{"formula": "tetragonal WPt", "sg": "P4/mmm", "case": "-3% strain applied along the [110] axis", "xc": "EAM (force field)", "remark": "without LO-TO splitting", "highest optical phonon frequency at Γ [cm-1]": 150}
{"formula": "wurtzite indium nitride", "xc": "PET-OMat-S (machine-learned potential)", "remark": "without LO-TO splitting", "highest optical phonon frequency at Γ [cm-1]": 537, "experiment": "InN (F-43m): highest zone-centre phonon 457 cm⁻¹ (film, Raman scattering)"}
{"formula": "tetragonal aluminum phosphate (AlPO₄)", "sg": "I4̄", "case": "(001)-plane biaxial strain: -2.25%", "xc": "LDA", "electron effective mass [m0]": 0.55}
{"formula": "monoclinic ordered Hg₀.₅Zn₀.₅S", "sg": "Cm", "xc": "r2SCAN", "lattice constant a [angstrom]": 14.78, "b lattice parameter [angstrom]": 3.966, "unit cell dimension c [angstrom]": 9.621, "ρ [g/cm³]": 6.051, "mean nearest-neighbour (NN) spacing [angstrom]": 2.411, "angle between the a and c axes of the conventional cell [°]": 105.5}